Calculated properties

TiS2 (P-3m1) was studied in rev-vdW-DF2, where its D(E) averaged from about 0.2 eV below to about 0.2 eV above EF equals 0.181 states/eV per atom and its ⟨vF⟩ equals 3.367 10⁵ m/s.
Co4Ir2TaW (Amm2) was studied in DFT-LDA, where its D(E) averaged from about 0.2 eV below to about 0.2 eV above EF equals 0.799 states/eV per atom and its max. atomic spin moment ms equals 0.000 Bohr magnetons.
GeMn3 (P6_3/mmc) (+2.4% biaxial strain in the (10-10) plane) was studied in DFT (PBE), where its D(E) averaged from about 0.2 eV below to about 0.2 eV above EF equals 0.803 states/eV per atom, its spin polarization near the Fermi level equals 6.63 %, its max. atomic spin moment ms equals 1.792 Bohr magnetons, its E_strain equals 8.750 meV per atom and its direction-averaged in-plane stress σip (positive for tension) equals 5.090 GPa. Measurements on GeMn3 (P63/mmc) find an ordered moment of 2.2 μB (for Mn, give or take 0.1, at 10 K, by polarised neutron diffraction, on a single crystal).
A nanosheet of HfS2Se2V (+2% uniaxial strain along a shortest lattice vector, other dimensions held) was studied in PW91, where its D(E) averaged from about 0.2 eV below to about 0.2 eV above EF equals 0.504 states/eV per atom, its spin polarization near the Fermi level equals 80.34 % and its max. atomic spin moment ms equals 1.078 Bohr magnetons.
Within DFT (PBEsol), HfN3Nb2 (P-3m1) (on the lattice of HfZr2N3) is found to have a D(E) averaged from about 0.2 eV below to about 0.2 eV above EF of 0.476 states/eV per atom.
Within DFT (PBEsol), B2FeNi (Pmc2_1) (+1.5% biaxial strain in the (001) plane) (remark: doubtful) is found to have a D(E) averaged from about 0.2 eV below to about 0.2 eV above EF of 0.179 states/eV per atom.
isoferroplatinum (FePt3) was studied in rSCAN (remark: not the ground state), where its D(E) averaged from about 0.2 eV below to about 0.2 eV above EF equals 0.757 states/eV per atom, its ⟨vF⟩ equals 4.017 10⁵ m/s, its spin polarization near the Fermi level equals -24.38 % and its max. atomic spin moment ms equals 3.506 Bohr magnetons. When FePt3 (Pm-3m) is measured, the ordered moment is 3.3 μB (Cu3Au type, for Fe, atomically ordered, neutron diffraction).
Within PBE+D3(BJ), InTe (P6_3/mmc) is found to have a D(E) averaged from about 0.2 eV below to about 0.2 eV above EF of 0.318 states/eV per atom, a ⟨vF⟩ of 8.253 10⁵ m/s, a Hill shear modulus of 22.20 GPa, a Hill Young's modulus EH of 57.14 GPa, a ΔE (vs. R3m phase) of -10.97 meV per atom and a Voigt-Reuss-Hill Poisson ratio ν_VRH of 0.287.